First-principles data

AgCuBr$_2$ in R-3m; GGA-PBEsol (remark: without LO-TO splitting); highest-frequency Γ mode without LO–TO splitting 145 cm⁻¹
PtSe$_2$, 2D slab, in-plane uniaxial ε = +0.5%, ⊥ shortest lattice translation; GFN1-xTB (tight binding) (remark: without LO-TO splitting); highest-frequency Γ mode without LO–TO splitting 218 cm⁻¹
Ge$_4$S$_5$TeSe$_2$ in Cm; PET-OMat-S (machine-learned potential) (remark: without LO-TO splitting); highest-frequency Γ mode without LO–TO splitting 318 cm⁻¹
SnO$_2$ in I4$_1$/amd, fixed TiO$_2$ cell; r²SCAN (remark: without LO-TO splitting); highest-frequency Γ mode without LO–TO splitting 997 cm⁻¹; vs measured: unstrained SnO2 (rutile (cassiterite), P42/mnm): highest zone-centre phonon 773 cm⁻¹ (Raman)
ScTaO$_4$ in I-4m2; GGA-PBE (remark: without LO-TO splitting); highest-frequency Γ mode without LO–TO splitting 662 cm⁻¹
RbOH in Cmcm, under biaxial strain of +2% in the (001) plane, other dimensions fixed; GGA-PBE (remark: without LO-TO splitting); highest-frequency Γ mode without LO–TO splitting 3704 cm⁻¹
In4TeSe2S in P3m1; PET-MAD-S 1.6+D3(BJ) (machine-learned potential) (remark: without LO-TO splitting); highest-frequency Γ mode without LO–TO splitting 263 cm⁻¹
CoMoSi$_2$ in P4/mmm; PET-OMat-S (machine-learned potential) (remark: without LO-TO splitting); highest-frequency Γ mode without LO–TO splitting 404 cm⁻¹
PtPdGe$_2$ in Pmc2$_1$; PET-OMAD-S (machine-learned potential) (remark: without LO-TO splitting); highest-frequency Γ mode without LO–TO splitting 241 cm⁻¹
MnNiSb$_6$ in C2/m; PET-OMat-S (machine-learned potential) (remark: without LO-TO splitting); highest-frequency Γ mode without LO–TO splitting 270 cm⁻¹
LiBe$_2$BO$_3$F$_2$ in R32; SevenNet-l3i5 (machine-learned potential) (remark: without LO-TO splitting); highest-frequency Γ mode without LO–TO splitting 1275 cm⁻¹
Mn2CuZn in P4/mmm; PET-OMat-S (machine-learned potential) (remark: not the ground state; without LO-TO splitting); highest-frequency Γ mode without LO–TO splitting 219 cm⁻¹
B1 MgO, uniaxial strain ε = -1.6% along [111]; DFT-LDA (remark: without LO-TO splitting); highest-frequency Γ mode without LO–TO splitting 426 cm⁻¹; vs measured: unstrained MgO (rocksalt, Fm-3m): highest zone-centre phonon 396 cm⁻¹ (single crystal, 300 K, infrared spectroscopic ellipsometry)
IrSi$_2$ in Fm-3m, uniaxial strain ε = -2.4% along [001]; PET-OMAD-S (machine-learned potential) (remark: without LO-TO splitting); highest-frequency Γ mode without LO–TO splitting 319 cm⁻¹
AlGa3N4 in P-43m, on the lattice of Sc3AlN4; GGA-PBEsol (remark: without LO-TO splitting); highest-frequency Γ mode without LO–TO splitting 560 cm⁻¹
Ti$_2$Ni$_2$Cu$_2$Al$_9$ in P3m1; PET-OMat-S (machine-learned potential) (remark: without LO-TO splitting); highest-frequency Γ mode without LO–TO splitting 381 cm⁻¹
InGa$_2$B$_2$As$_5$ in I-4m2; GGA-PBEsol (remark: without LO-TO splitting); highest-frequency Γ mode without LO–TO splitting 580 cm⁻¹
zinc-blende ZnSe in F-43m, -0.5% biaxial strain in the (001) plane; GGA-PBE (remark: without LO-TO splitting); highest-frequency Γ mode without LO–TO splitting 197 cm⁻¹; vs measured: unstrained ZnSe (zinc blende, F-43m): highest zone-centre phonon 205 cm⁻¹ (powder, 300 K, Raman scattering)
Pb$_2$SrF$_6$ in I4/mmm; GGA-PBE (remark: without LO-TO splitting); highest-frequency Γ mode without LO–TO splitting 391 cm⁻¹
Li$_2$GeO$_3$ in Cmc2$_1$, (010) biaxial strain, ε = +1%; PET-OMat-S+D3(BJ) (machine-learned potential) (remark: without LO-TO splitting); highest-frequency Γ mode without LO–TO splitting 770 cm⁻¹
In$_2$AlPAs$_2$ in I-4m2; DFT-LDA (remark: without LO-TO splitting); highest-frequency Γ mode without LO–TO splitting 362 cm⁻¹
Ag$_2$In$_2$IClBr$_2$ in P4mm; GGA-PBEsol (remark: without LO-TO splitting); highest-frequency Γ mode without LO–TO splitting 183 cm⁻¹
NaAlSi in P4/nmm; DFT-LDA (remark: without LO-TO splitting); highest-frequency Γ mode without LO–TO splitting 407 cm⁻¹
Al3PAs2 in Imm2, -1% uniaxial strain along [100]; GGA-PBE (remark: without LO-TO splitting); highest-frequency Γ mode without LO–TO splitting 409 cm⁻¹